Formula; Space group; System; Functional; Remark; Result; measured
As₂Cd₃I₂Mn; P3m1; spins alternating (10-10) planes; HSE06 hybrid DFT; -; magnetic moment 0.00 μB per atom; -
GeSi; P6₃/mmc; at 4 GPa; PET-OMat-S (machine-learned potential); -; volume 17.3 Å³ per atom; -
Na₃PS₂Se₂; Cc; Cc order; LAK; doubtful: the cells may differ in a second way, such as a distortion that only some of them made, so their differences needn't come from the stated change; calculated band gap 2.20 eV; -
Ge₃N₈Si₃; Pm; +1.5% biaxial strain in the (001) plane; r2SCAN meta-GGA; -; "hole mass (harmonic mean over directions) 1.186 m_e; mean in-plane stress, positive in tension 6.122 GPa"; -
Al₄AsP₃; Amm2; -; PBE+SOC; doubtful: it includes the strain energy of another functional's geometry; formation energy -0.60 eV per atom; -
wurtzite magnesium telluride; P6₃mc; -; GGA-PBE; -; formation energy -0.88 eV per atom; formation enthalpy -208 kJ/mol, or -1.08 eV/atom (powder, tabulated experimental enthalpy)
CrVSe4; Imma; -; GGA-PBE; -; "lattice constant a 6.876 Å; lattice constant b 7.334 Å; lattice constant c 10.01 Å; density 5.511 g/cm³; mean distance to the nearest neighbour 2.501 Å; shortest distance from Se to its first shell of neighbours 2.496 Å"; -
GeMg₂O₆Ti; R3; -0.8% biaxial strain in the (0001) plane; GGA-PBE; -; electron effective mass 1.39 electron masses; -
titanium tin selenide (TiSnSe); P3m1; -; r2SCAN meta-GGA; -; "density of states within about 0.2 eV of the Fermi level 0.559 states/eV per atom; mean Fermi velocity 4.452 10⁵ m/s"; -
SnO₂ (tin dioxide); P6₂22; -; r2SCAN meta-GGA; -; "density 3.670 g/cm³; mean distance to the nearest neighbour 1.925 Å; lattice constant a 5.990 Å; lattice constant c 6.584 Å; shortest distance from Sn to another atom 1.925 Å"; SnO2 (tetragonal, P42/mnm): density 6.85 g/cm³ (298 K)
titanium molybdenum tin sulfide (TiMo₂SnS₈); C2/m; +0.8% biaxial strain in the (001) plane; PET-OMat-S (machine-learned potential); -; "energy relative to the unstrained cell 0.874 meV/atom; mean in-plane stress, positive in tension 0.825 GPa"; -
NaBiTi₂O₆ (sodium bismuth titanate); I4̄2m; -; GGA-PBE; doubtful; hole mass (harmonic mean over directions) 1.868 m_e; -
β-divanadium hydride; C2/m; -3% biaxial strain in the (001) plane; GGA-PBEsol; -; "density of states within about 0.2 eV of the Fermi level 0.699 states/eV per atom; mean Fermi velocity 3.674 10⁵ m/s"; -
barium lead zirconium oxide (BaPbZr₂O₆); P4/mmm; -; HSE06@PBE; -; calculated band gap 4.74 eV; -
gallium aluminum phosphide (Ga₂Al₃P₅); I4̄m2; at 6 GPa; RPBE; -; calculated smallest direct gap 1.608 eV; -
hafnium molybdenum tantalum silicide (Hf₄MoTa₅Si₆); P3; -; PET-OMAD-S (machine-learned potential); -; "shear modulus (Hill average) 79.68 GPa; Young's modulus (Hill average) 207.7 GPa; elastic constant C11 309.8 GPa; elastic constant C12 148.3 GPa; elastic constant C13 79.57 GPa; elastic constant C33 348.8 GPa"; -